DFT results

crystal & space group & case & experiment & functional & remark & computed minimum direct band gap [eV] \\
\hline
rhombohedral SnSiO4 & #166 & - & - & HSE06 & - & 3.355 \\
cubic AgAl5Se8 & #216 & - & - & optB88-vdW & - & 0.455 \\
rhombohedral Mg2CaHgO4 & #160 & - & - & HSE06+D3(BJ) & - & 2.592 \\
trigonal Cd2Zn2S3Se & #156 & - & - & AM05+U & - & 1.436 \\
KO3Cl phase II & R3m & - & KO3Cl (P21/m): band gap 8.0 eV (reflection and photoemission yield spectra) & PBE+D3(BJ) & - & 5.057 \\
monoclinic CdZnW2O8 & #3 & - & - & TPSS & - & 2.967 \\
orthorhombic Ga3P2As & #44 & -2.4% uniaxial deformation along [001] & - & HSE06@PBE & - & 1.849 \\
trigonal Sc2InN3 & #164 & - & - & HSEsol & - & 2.144 \\
beta-SiC & - & under biaxial strain of -0.5% in the (001) plane & unstrained SiC (cubic, F-43m): smallest direct gap 6.0 eV (300 K) & GW (G₀W₀@PBE) & - & 5.618 \\
Cd4SbB3O10 & Cm & - & - & LDA & - & 2.525 \\
2H-CuAlO2 & #194 & - & - & HSE06 & - & 3.946 \\
SnSi2Ge3 & Imm2 & - & - & HSE06 & - & 1.010 \\
Rb2N2O3Se2S & Pm & +1.6% biaxial strain in the (001) plane & - & PBE & - & 1.198 \\
rhombohedral YScIn2N4 & #166 & -3% uniaxial deformation along [11-20] & - & SCAN & - & 2.244 \\
rhombohedral KO3Br & #160 & sheared by +3% between the [0001] and [11-20] axes & - & PBEsol & - & 3.483 \\
monoclinic Sb2Se3 & #11 & - & Sb2Se3 (phase not stated): smallest direct gap 1.17 eV (polycrystal, stoichiometric) & r2SCAN & - & 0.444 \\
trigonal CdHgSTe & #156 & under biaxial strain of -1.5% in the (0001) plane & - & PBE0 & doubtful: the run may have ended in a false, metastable or unconverged electronic or spin state & 0.681 \\
orthorhombic Y2Sc2InGa2N7 & #44 & - & - & HSEsol & - & 2.221 \\
HfO2 & P6422 & at 4 GPa & HfO2 (monoclinic, P21/c) at ambient pressure: smallest direct gap 5.61 eV (powder, 300 K, diffuse reflectance) & HSE06@PBE & - & 6.304 \\
trigonal Cu2InScO4 & #164 & - & - & r²SCANh & - & 2.395 \\
LaNbO4 & P-4m2 & - & LaNbO4 (C2/c): optical gap 4.35 eV (from a fit that allows for excitons, at an unstated temperature, by diffuse reflectance, on a powder) & PBEsol & - & 2.036 \\
MoZrSe4 & P-6m2 & -2% biaxial strain in the (0001) plane & - & GFN1-xTB (tight binding) & doubtful: it relaxed to a cell whose proportions differ from the given one's by over 8% & 0.415 \\
tetragonal GeSiO4 & #82 & under biaxial strain of +1.5% in the (110) plane & - & HSE06@PBE & - & 6.331 \\
trigonal AlBN2 & #164 & under 3 GPa pressure & - & PBE+D3(BJ) & - & 1.719 \\
orthorhombic GeZr2TiO8 & #21 & in the unit cell of HfZr2TiO8 & - & PBE & - & 2.779 \\
monoclinic Mg2CdZnSe4 & #6 & - & - & HSE06@PBE & - & 2.378 \\
trigonal BaCa2F6 & #164 & - & - & GLLB-SC & - & 12.64 \\
monoclinic Al2PAs & #8 & - & - & HSE06@PBE & - & 2.502 \\
zircon-type ZrSiO4 & - & +1.5% uniaxial deformation along [001] & - & PBE0@PBE & - & 7.989 \\
ScSi2VO8 & I-4m2 & - & - & PBEsol0 & - & 3.135 \\
rock-salt AgBr & - & - & AgBr (phase not stated): smallest direct gap 4.44 eV (4.2 K, exciton peak plus binding energy, optical absorption) & GW (G₀W₀@LDA) & - & 3.689 \\
spinel Na2WO4 & - & - & - & PBEsol & - & 4.712 \\